barium yttrium silver oxide Ba₂YAgO₄ (P4/mmm, #123) by MACE-MPA-0+D3(BJ) (machine-learned potential) → enthalpy of formation -2.54 eV atom⁻¹
intermetallic MgNi₂Al (P4/mmm, #123) by MACE-MPA-0 (machine-learned potential) → bulk modulus K 112 GPa
sodium aurate (NaAuO₂) (C2/m, #12) by SevenNet-0+D3(BJ) (machine-learned potential) → enthalpy of formation -0.83 eV atom⁻¹
hafnium zirconium ruthenium nitride HfZr₂RuN₄ (I4/mmm, #139) by PET-OMat-S (machine-learned potential) → G_Hill 104.6 GPa, aggregate Young's modulus Y (VRH) 274.5 GPa, C11 443.4 GPa, C12 126.9 GPa, C13 146.6 GPa, C33 463.6 GPa
PbCs₂Cl₅Br (I4mm, #107) by r²SCAN → εs 6.2
barium carbodiimide (BaCN₂) (R3̄m, #166), -0.5% biaxial strain parallel to (0001) by r²SCAN → calculated band gap Eg 3.25 eV
yttrium aluminum silicide YAlSi (P6̄2m, #189) by GGA-PBEsol (remark: doubtful) → e-ph resistivity at 300 K (I ∥ ab) 98.17 uOhm cm, c-axis electron-phonon resistivity at 300 K 62.05 uOhm cm, electron-phonon coupling constant λ 0.303, 300 K electron mean free path 6.486 nm
wurtzite zinc monoxide, -3% biaxial strain parallel to (101̄0) by GGA-PBEsol (remark: without LO-TO splitting) → highest Γ-point phonon frequency 538 cm^-1; vs measured: ZnO (P63mc): highest zone-centre phonon = 552 cm⁻¹ (the silent B1 mode, at 10 K, by inelastic neutron scattering, on a single crystal)
Ga₃InSbAs₃ (Pm, #6) by LDA (remark: doubtful: it includes the strain energy of another functional's geometry) → enthalpy of formation -0.22 eV atom⁻¹
TiIrRhPt (Pmmm), +3% uniaxial strain along [100], other dimensions held by HSE → calculated band gap Eg 0.00 eV
Rh3In4 (Cmmm) by r²SCAN → electron-phonon coupling constant λ 0.317, 300 K electron mean free path 11.83 nm
ScZrCu2Ga2 (P-6m2) by PET-MAD-S 1.6 (machine-learned potential) (remark: without LO-TO splitting) → highest Γ-point phonon frequency 243 cm^-1